crystal & symmetry & experimental value & method & volume [Å³/atom] \\
\hline
PtCo$_3$ & I4/mmm & - & r2SCAN meta-GGA & 12 \\
Al$_3$Zn$_6$Ce & Cmcm & - & r2SCAN meta-GGA & 17 \\
ThCaTe$_2$ & R3m & - & HSEsol & 31 \\
BeSO4 & I-4 & volume = 11.59 Å³/atom (diffraction) & HSE06 hybrid DFT & 12 \\
Heusler MnRh$_2$Ge & - & - & r2SCAN+rVV10 & 14 \\
ThReO$_8$P & I-4m2 & - & r2SCAN meta-GGA & 16 \\
monoclinic Bi$_2$Pd & - & volume = 24.95 Å³/atom (diffraction) & DFT (PBE) & 26 \\
CuBrCl & Cm & - & r2SCAN+rVV10 & 23 \\
Sm2TiN3 & P-3m1 & - & DFT (PBE) & 14 \\
AlTi$_2$B$_2$ & P-6m2 & - & r2SCAN meta-GGA & 12 \\
Fe(SO4)F & C2/c & - & r2SCAN+U & 12 \\
CuGdS$_2$ & P2$_1$/c & volume = 18.79 Å³/atom (diffraction) & r2SCAN+D3 & 19 \\
Cu$_9$Cs$_{10}$Br$_6$Cl$_{14}$ & Cmm2 & - & r2SCAN meta-GGA & 35 \\
TiHfSc & P6$_3$/mmc & - & DFT (PBEsol) & 20 \\
Ba$_2$TlSbO$_6$ & Fm-3m & - & r2SCAN meta-GGA & 15 \\
SnGaPdEu & Cmc2$_1$ & - & r2SCAN meta-GGA & 22 \\
PtSi$_2$O$_6$ & P4$_2$/mnm & - & r2SCAN+rVV10 & 9 \\
Cd$_3$MgNaP$_3$ & R-3m & - & r2SCAN meta-GGA & 22 \\
Ru$_2$Ca$_2$O$_7$ & Fd-3m & - & r2SCAN meta-GGA & 12 \\
PtLi$_2$F$_6$ & P-31m & PtLi2F6 (P21/c): volume = 11.02 Å³/atom (diffraction) & r2SCAN+rVV10 & 11 \\
HgTlF$_3$ & R3c & - & r2SCAN meta-GGA & 18 \\
TiCoLaSrO$_6$ & R-3 & - & r2SCAN+U & 11 \\
Sc$_2$As & I4/mmm & - & DFT (PBE) & 20 \\
NiTa$_2$B$_2$ & Immm & - & r2SCAN meta-GGA & 11 \\